Compound; Space group; experiment; Theory; Remark; Result
Cu1 F6 K1 Mn1; Pccm, no. 49; -; r²SCAN; -; net moment 0.00 μB per atom
Mg3 Ni1 Si2 Y3; P-62m, no. 189; -; r²SCAN; -; energy of formation -0.58 eV per atom
Fe2NiBe3; P63/mmc; -; r²SCAN; -; volume 9.3 Å³ per atom
Fe2 Ge1 S4; I-42m, no. 121; Fe2 Ge1 S4 (phase not stated): ordered moment = 3.98 μB (for Fe, 4.2 K, Fe I site); r²SCAN; -; "largest atomic moment 3.28 μB; magnetisation 0.00 T; lead of parallel spins over the best other order -97.7 meV per magnetic atom"
Ba2 C2 Hg1; I4/mmm, no. 139; -; the learned potential PET-MAD, at its own relaxed structure and not DFT's; -; "volume in a learned potential, at its own relaxed structure 25.77 Å³ per atom; formation energy in a learned potential, at its own relaxed structures 0.026 eV per atom; energy above rivals in a learned potential, at its own relaxed structures 347 meV per atom"
Yb2NiSi; Amm2; -; GGA-PBE; -; volume 21.6 Å³ per atom
Br1 Fe1 I5 La1; P1, no. 1; -; r2SCAN+U+rVV10; -; calculated band gap 1.25 eV
Na2 S1; P-62m, no. 189; Na2 S1 (Fm-3m): density = 1.856 g/cm³ (293 K), cohesive energy = 204.7 kcal/mol (experimental atomization energy per formula unit); r²SCAN; -; "density 2.06 g/cm³; energy above competing phases 42 meV/atom; cohesive energy 2.93 eV/atom"
Ba1 F3 O2 Ta1; P4/nmm, no. 129; -; r2SCAN+rVV10; -; "density 7.04 g/cm³; energy above competing phases 22 meV/atom; cohesive energy 6.38 eV/atom"
cubic CdTe; F-43m, no. 216; formation enthalpy = -22.1 kcal/mol (zincblende); HSE06+D3; -; energy of formation -0.47 eV per atom
Br5 I1 Ra3; Amm2, no. 38; -; HSE; -; calculated least direct gap 4.67 eV
Li3TaO4; P63mc; Li3TaO4 (alloy, Fm-3m): band gap = 4.65 eV; HSE; -; calculated band gap 7.02 eV
Al1 Li1 O4 Si1; Pc, no. 7; -; r²SCAN; without LO-TO splitting; top optical phonon 1023 cm⁻¹
Th6GaGe2; I4/mcm; -; r²SCAN; -; volume 28.0 Å³ per atom
Au1 K1; P63/mmc, no. 194; -; r²SCAN; -; "density 5.32 g/cm³; cohesive energy 2.36 eV/atom"
B3 Be2; I-4, no. 82; -; GGA-PBE; -; "shear modulus 198 GPa; Young's modulus 449 GPa"